First-principles data

crystal; symmetry; case; theory; result; expt.
gamma-indium monoselenide; -; -2.4% axial strain along [11-20] at fixed cross-section; HSE06+D3(BJ); computed smallest direct gap 1.344 eV; unstrained InSe (rhombohedral, R3m): smallest direct gap 1.35 eV
cubic magnesium telluride; No. 225; (001) biaxial strain, ε = +1%; r2SCAN meta-GGA; computed band gap 0.86 eV; unstrained MgTe (F-43m): band gap 3.6 eV
B5N4P; I-4; +0.8% uniaxial strain along [001]; HSE06 hybrid DFT; computed smallest direct gap 4.878 eV; -
monoclinic Co1 La2 Ni1 Rh2; No. 12; -; MACE-MPA-0 (machine-learned potential); volume 17.9 Å³ per atom; -